At the PET-MAD-S 1.6 (machine-learned potential) level, AuAgIn4 (space group P4/mmm, #123) shows an atomic volume of 24.0 Å^3/atom.
According to SevenNet-0 (machine-learned potential), Ta2VC (space group P63/mmc, #194) has an atomic volume of 14.1 Å^3/atom.
According to PET-OMat-S (machine-learned potential), body-centered cubic Mo (+0.5% uniaxial strain along [110]) has an atomic volume of 15.8 Å^3/atom. In experiments on unstrained Mo (Im-3m), the volume is 15.57 Å³/atom (diffraction).
At the HSE level, CsRb2K3TeS2Se3 (space group P1, #1) shows an atomic volume of 38.8 Å^3/atom.
At the HSE level, MnFeAuAl3 (space group I4/mmm) (remark: doubtful: it relaxed to a cell whose proportions differ from the given one's by over 8%) shows an atomic volume of 14.7 Å^3/atom.
At the GGA-PBEsol level, Ti2TaAl9 (space group Fmmm) shows an atomic volume of 15.6 Å^3/atom.
According to r²SCAN, InZn2Sn (space group Fm-3m) has an atomic volume of 21.1 Å^3/atom.
According to r²SCAN, Ba2ZrSnO6 (space group Fm-3m, #225) (at 2 GPa) has an atomic volume of 14.3 Å^3/atom.
According to TM, PtAg5 (space group P-6m2, #187) has an atomic volume of 16.4 Å^3/atom.
According to BEEF-vdW, YPt3B (space group P4mm, #99) has an atomic volume of 16.3 Å^3/atom.
At the PET-MAD-S 1.6 (machine-learned potential) level, α-Sn (space group Fd-3m) (-3% uniaxial strain along [110]) shows an atomic volume of 35.1 Å^3/atom. In the lab, unstrained Sn (Fd-3m) shows a volume of 34.19 Å³/atom (diffraction).
At the GGA-PBEsol level, SrZn2F6 (space group P-31m) (+1% uniaxial strain along [1-100]) shows an atomic volume of 14.1 Å^3/atom.